We ran r2SCAN on Ba3Nb2O9Sr (No. 164) (uniaxial strain ∥ [11-20]: -1.2%) and found that its average volume per atom is 15.6 Å^3/atom. As measured, unstrained Ba3Nb2O9Sr (P63/mmc) has a volume of 16.33 Å³/atom (diffraction). When CoGa4Sc2Zn (No. 38) is calculated with MACE-MPA-0 (machine-learned potential), the average volume per atom is 16.1 Å^3/atom. We ran MACE-MPA-0 (machine-learned potential) on Cr2NbW (No. 225) and found that its average volume per atom is 14.4 Å^3/atom. We ran LDA on Ga2N6Na3Tl3 (No. 174) and found that its average volume per atom is 15.2 Å^3/atom. We ran PBEsol on Ag9InSn2 (No. 187) and found that its average volume per atom is 18.6 Å^3/atom. We ran PET-OMat-S (machine-learned potential) on BiGa4Nb4Sb3 (No. 107) and found that its average volume per atom is 19.9 Å^3/atom. We ran PET-OMAD-S (machine-learned potential) on Ba2Cu3FeGa10 (No. 8) (P = 2.5 GPa) and found that its average volume per atom is 17.5 Å^3/atom. We ran MS1 on Mo5TaW2 (No. 139) and found that its average volume per atom is 15.8 Å^3/atom. When CrFeH (No. 51) ((100) plane strained biaxially by -0.75%) is calculated with optB88-vdW, the average volume per atom is 7.8 Å^3/atom. When CdSe5Sn4 (No. 87) is calculated with r2SCAN (remark: doubtful: the cells may differ in a second way, such as a distortion that only some of them made, so their differences needn't come from the stated change), the average volume per atom is 26.6 Å^3/atom. When FeNi4Zn3 (No. 123) ((001) plane strained biaxially by +1%) is calculated with PBEsol, the average volume per atom is 11.4 Å^3/atom. We ran SCAN+rVV10 on Ba2CaO6Tc (No. 87) and found that its average volume per atom is 14.4 Å^3/atom. When Fe3Sn2 (No. 166) (uniaxial strain ∥ [0001]: +3%) is calculated with PBEsol, the average volume per atom is 15.8 Å^3/atom. When C2CrMo2N2Nb (No. 164) is calculated with MACE-MPA-0 (machine-learned potential), the average volume per atom is 10.0 Å^3/atom. We ran r2SCAN on PbCd3SeTe3 (Pmm2) and found that its average volume per atom is 36.4 Å^3/atom. We ran r2SCAN on NiPd4Ru4 (No. 139) and found that its average volume per atom is 13.9 Å^3/atom.